Within PBEsol on HSE06 bands + spin-orbit coupling, ordered Mg0.75Zn0.25O in Pm-3m is found to have a one-third of the trace of the electron mobility tensor at 300 K of 300.6 cm² V⁻¹ s⁻¹, an average in-plane electron mobility at 300 K (strain plane) of 300.6 cm² V⁻¹ s⁻¹ and a μ_e at 300 K (⊥ strained plane) of 300.6 cm² V⁻¹ s⁻¹.

Within PBEsol, NiRu in R-3m is found to have a D_calc of 11.02 g/cm3, a ⟨d_NN⟩ of 2.556 angstrom, a unit cell dimension a of 2.589 angstrom, a c of 12.44 angstrom and a mean distance d_avg of the 12 nearest atoms from the Ru site of 2.572 angstrom.

hcp silver (uniaxially strained by +3% along [1-100]) was studied in revPBE, where its lowest zone-center optical phonon frequency (negative if imaginary) equals 68.98 cm-1.

Na3As-type sodium antimonide was studied in PBEsol (remark: without LO-TO splitting), where its highest Γ-point phonon frequency equals 200 cm-1.

AgIr3 in Pm-3m was studied in r2SCAN, where its N(E) within ~0.4 eV of E_F equals 1.403 states/eV per atom.

sodium azide in R-3m was studied in LDA (remark: without LO-TO splitting), where its highest Γ-point phonon frequency equals 2220 cm-1.

Experiment gives LiAlO2 (P41212) at ambient pressure a volume of 10.52 Å³/atom (diffraction). Within rigid-ion Morse (force field), alpha-lithium aluminate in R-3m (pressure: 1.5 GPa) is found to have a volume of 7.9 Å³/atom.

Within r2SCAN, vanadium trialuminide in I4/mmm (in the unit cell of AgAl3) is found to have a theoretical electronic band gap of 0.00 eV.

Within PBEsol, RuIrAgMo in P3m1 is found to have an electron-phonon resistivity at 300 K of 15.0 μΩ-cm.

NbMo in Pm-3m was studied in SevenNet-l3i5 (machine-learned potential) (remark: without LO-TO splitting), where its highest Γ-point phonon frequency equals 170 cm-1.

Experimentally, MgB2 (P6/mmm) has a volume of 9.68 Å³/atom (diffraction). Within PBE, AlB2-type MgB2 in P6/mmm is found to have a volume of 9.6 Å³/atom.

LiAlGeO4 in I-4 was studied in PET-MAD-S 1.6 (machine-learned potential), where its isotropic shear modulus μ (Hill approximation) equals 36.97 GPa, its isotropic Young's modulus in the Voigt–Reuss–Hill (VRH) scheme equals 92.93 GPa, its second-order elastic constant C11 equals 88.08 GPa, its second-order elastic constant C12 equals 35.21 GPa, its second-order elastic constant C13 equals 58.11 GPa and its second-order elastic constant C33 equals 115.1 GPa.